Compound & Symmetry & System & Functional & Remark & Result & observed \\
\hline
MgAgCl3 & R-3 & - & r2SCAN & - & atomic volume 22.2 A^3/atom & - \\
CClN & Pmmn & at p = 3 GPa & HSE06+D3 & without LO-TO splitting & top zone-centre optical mode 2364 cm-1 & CClN (Pmmn) at ambient pressure: highest zone-centre phonon = 2210 cm⁻¹ (polycrystal, 78 K, Raman) \\
Nb3ZnIn2 & P4/mmm & - & PBEsol+DMFT & - & maximum dynamically screened moment of a d shell in the paramagnetic state 0.100 μB; largest instantaneous d-shell moment m$_{inst}$ 1.739 μB; quasi-particle mass in units of the bare band mass 1.123 & - \\
Mg$_3$Pt$_3$Cu$_2$ & Immm & - & PET-OMat-S (machine-learned potential) & - & atomic volume 15.1 A^3/atom & - \\